DFT results

r²SCAN+rVV10 gives Rb2BaH4 in I-42d an energy of formation of -0.42 eV/atom. r²SCAN+rVV10 predicts that CuAl2-type Mo2B has an energy of formation of -0.34 eV/atom. Experimentally, Mo2B (I4/mcm) has a formation enthalpy of -106.8 kJ/mol (tetragonal). r2SCAN meta-GGA gives Er2Pt in Pnma an energy of formation of -1.09 eV/atom. r2SCAN meta-GGA gives CaAc3H11 in No. 160 an energy of formation of -0.66 eV/atom. r2SCAN meta-GGA predicts that CdThF6 in No. 187 has an energy of formation of -3.61 eV/atom. r2SCAN meta-GGA gives Na2TiTeO6 in No. 146 an energy of formation of -2.13 eV/atom. r2SCAN meta-GGA gives BaCaSn in Pnma an energy of formation of -0.83 eV/atom. r2SCAN meta-GGA predicts that SrCdZnF6 in Cmcm has an energy of formation of -3.06 eV/atom. r2SCAN meta-GGA predicts that Zr3Mn3AlAs2 in No. 189 has an energy of formation of -0.78 eV/atom. r²SCAN+rVV10 predicts that LiTiBi in P4/nmm has an energy of formation of -0.39 eV/atom. DFT-LDA gives Mg5Ni3Si4 in No. 6 an energy of formation of -0.34 eV/atom. r2SCAN meta-GGA predicts that BaSn in No. 63 has an energy of formation of -0.85 eV/atom. r2SCAN meta-GGA gives KBiO3 in No. 148 an energy of formation of -1.29 eV/atom. r2SCAN meta-GGA predicts that ScCu2PbP2 in P-3m1 has an energy of formation of -0.59 eV/atom. r2SCAN meta-GGA gives Na2BaZnV2O8 in P-3m1 an energy of formation of -2.56 eV/atom. r²SCAN+rVV10 gives ScIrAs in No. 129 an energy of formation of -1.01 eV/atom. DFT (PBE) predicts that RbNi4Sn5 in No. 187 has an energy of formation of -0.14 eV/atom. r²SCAN+rVV10 gives Li2OsO5 in No. 107 an energy of formation of -1.47 eV/atom. r2SCAN meta-GGA predicts that TaFeP in No. 62 has an energy of formation of -0.73 eV/atom. r²SCAN+rVV10 predicts that Pb2HgO2I2 in No. 12 has an energy of formation of -0.91 eV/atom. DFT (PBE) predicts that LaAg2Si2 in No. 139 has an energy of formation of -0.48 eV/atom. r²SCAN+rVV10 predicts that Zn(OH)2·H2O in No. 11 has an energy of formation of -1.15 eV/atom. r2SCAN meta-GGA gives Mg2Cu in No. 70 an energy of formation of -0.10 eV/atom. In experiments on it, the formation enthalpy is -29 kJ/mol (by calorimetry). r2SCAN meta-GGA gives MgZrN2 in No. 166 an energy of formation of -1.61 eV/atom. r2SCAN meta-GGA gives Cs3IrF6 in No. 12 an energy of formation of -2.50 eV/atom. r²SCAN+rVV10 gives RaSeS in No. 12 an energy of formation of -1.55 eV/atom. r²SCAN+rVV10 gives Li2CeN2 in P-3m1 an energy of formation of -1.15 eV/atom. r2SCAN meta-GGA gives Zr3Mn3SiAs2 in P-62m an energy of formation of -0.87 eV/atom. r2SCAN meta-GGA gives HgSnF6 in No. 148 an energy of formation of -2.30 eV/atom. r2SCAN meta-GGA predicts that NdAl3C3 in No. 194 has an energy of formation of -0.30 eV/atom. r2SCAN meta-GGA gives Rh2In2Sb in No. 164 an energy of formation of -0.44 eV/atom. r²SCAN+rVV10 gives LaCuS2 in No. 14 an energy of formation of -1.71 eV/atom.